DFT results

We ran GFN1-xTB (tight binding) on Ru9Pt (space group P-6m2) and found that its V/N is 14.6 A^3/atom.

We ran HSE06 hybrid DFT on PtPdSi2 (space group P4mm, no. 99) and found that its V/N is 14.2 A^3/atom.

We ran OFR2 on ZnHg5Se5Te (space group P3, no. 143) (+2% biaxial strain in the (0001) plane) and found that its V/N is 29.4 A^3/atom.

When double perovskite RuLa2LiO6 (-1.2% biaxial strain in the (001) plane) is calculated with SevenNet-l3i5 (machine-learned potential), the strain energy Es is 1.673 meV atom⁻¹ and the avg. in-plane stress (+ = tension) is -1.759 GPa.

We ran DFT (PBEsol) on ordered Ba0.75Ca0.25TaIr (space group I4mm, no. 107) and found that its N(E) within ~0.4 eV of EF is 0.837 states/eV per atom.

We ran r2SCAN+D3(BJ) on C10H6Br2AgI4N2 (space group P-1) (at 1 GPa) and found that its V/N is 17.0 A^3/atom.

We ran r2SCAN meta-GGA on ordered Mg2Ga0.5In2.5 (space group P4/mmm, no. 123) and found that its crystallographic density Dx is 5.465 g/cm3, its mean nearest-neighbour distance is 3.137 Å, its length of lattice vector a is 3.222 Å, its c is 21.69 Å and its average of the 12 shortest interatomic distances from the In site is 3.171 Å.

We ran GLLB-SC on Na4K2I5Cl (space group C2/m) and found that its calculated direct gap Eg,dir is 6.687 eV.

We ran r2SCAN meta-GGA on Sc3YBN5 (space group Imm2, no. 44) and found that its crystallographic density Dx is 4.300 g/cm3, its mean nearest-neighbour distance is 2.036 Å, its length of lattice vector a is 3.119 Å, its b lattice parameter is 4.389 Å, its c is 17.18 Å and its average of the 6 shortest interatomic distances from the B site is 2.262 Å.

When Nb3Ru5Cu4 (space group Pmmm) is calculated with HSE06 hybrid DFT, the calculated band gap is 0.00 eV.

When Sn2GePb (space group P-6m2, no. 187) (-1.6% biaxial strain in the (10-10) plane) is calculated with DFT (PBEsol), the V/N is 32.5 A^3/atom.

We ran TM on VSn2Se4Te2 (space group P3m1, no. 156) and found that its N(E) within ~0.2 eV of EF is 0.628 states/eV per atom.

We ran SevenNet-l3i5 (machine-learned potential) on Al5Ni2RhCo2 (space group P4mm, no. 99) (remark: without LO-TO splitting) and found that its ω_max(Γ) is 351 cm^-1.

We ran DFT (PBEsol) on ordered Zr0.5Ti0.5GeO4 (space group I-4, no. 82) and found that its calculated direct gap Eg,dir is 2.722 eV.

When Ir6CrSc (space group P4/mmm, no. 123) is calculated with DFT (PBEsol), the B0 is 310 GPa.

We ran TPSS on BiSnCaBaO6 (space group F-43m, no. 216) (at 6 GPa) and found that its N(E) within ~0.2 eV of EF is 0.106 states/eV per atom.

We ran DSH on GaOBr (space group Pmmn, no. 59) and found that its calculated band gap is 5.04 eV.

When Ni3Co3Fe (space group R3m, no. 160) is calculated with SevenNet-0 (machine-learned potential), the ΔHf is 0.07 eV/atom.

We ran DFT (PBEsol) on hexagonal-diamond Ge (space group P63/mmc) (+1.5% biaxial strain in the (11-20) plane) and found that its V/N is 23.3 A^3/atom. As measured, unstrained Ge (Fd-3m) has a volume of 22.63 Å³/atom (diffraction).

When CuLi2IrH6 (space group P-3m1) is calculated with DFT (PBEsol), the direction-averaged hole mass mh (harmonic mean) is 0.685 mₑ, the shear modulus (VRH average) is 15.78 GPa, the isotropic Young's modulus in the Voigt–Reuss–Hill (VRH) scheme is 41.88 GPa, the c11 is 70.63 GPa and the c12 is 14.31 GPa.

We ran r2SCAN meta-GGA on AlLuB2O6 (space group R-3, no. 148) and found that its shear modulus (VRH average) is 98.27 GPa, its isotropic Young's modulus in the Voigt–Reuss–Hill (VRH) scheme is 251.6 GPa, its c11 is 406.8 GPa, its c12 is 134.6 GPa and its c13 is 112.1 GPa.

We ran v2-sregTM on MnB4 (space group Pnnm) (+0.75% uniaxial strain along [001]) and found that its N(E) within ~0.2 eV of EF is 0.130 states/eV per atom, its near-EF spin polarization is -27.36 % and its largest atomic spin magnetic moment is 0.620 Bohr magnetons.

When Hf3Ta2WN6 (space group P3m1) (-3% uniaxial strain along [11-20]) is calculated with r2SCAN meta-GGA, the V/N is 10.8 A^3/atom.

We ran MS2 on Ag4YBa (space group F-43m, no. 216) and found that its N(E) within ~0.2 eV of EF is 0.742 states/eV per atom.

We ran DFT (PBEsol) on Pd2CoMn (space group C2/m, no. 12) (on the lattice of MnCoNi2) (remark: doubtful) and found that its magnetic moment is 0.07 μB/atom.

When LaHBrI (space group P-3m1, no. 164) is calculated with evGW0@r2SCAN, the calculated direct gap Eg,dir is 6.533 eV.

When C8H2F4O4 (space group C2/m, no. 12) (at 4.5 GPa) is calculated with r2SCAN+D3(BJ), the V/N is 9.7 A^3/atom.

When AgNiCo3Nb (space group Cm, no. 8) (Cm order with 42% unlike pairs) is calculated with HSE06 hybrid DFT, the calculated band gap is 0.00 eV.

We ran DFT (PBEsol) on SiO2 (space group P6222) (-1.6% uniaxial strain along [0001]) (remark: doubtful) and found that its direction-averaged hole mass mh (harmonic mean) is 2.415 mₑ.

We ran r2SCAN0 on ordered Al0.5Ga0.5S (space group Cm, no. 8) and found that its calculated direct gap Eg,dir is 3.817 eV.

When SnNaBr3 (space group P1, no. 1) (Cm order with 57% unlike pairs) is calculated with GW (G₀W₀@r2SCAN), the calculated band gap is 3.24 eV.

When Mo3HfSe2Te6 (space group P3m1, no. 156) (+1.2% uniaxial strain along [0001]) is calculated with rev-vdW-DF2, the N(E) within ~0.4 eV of EF is 0.289 states/eV per atom.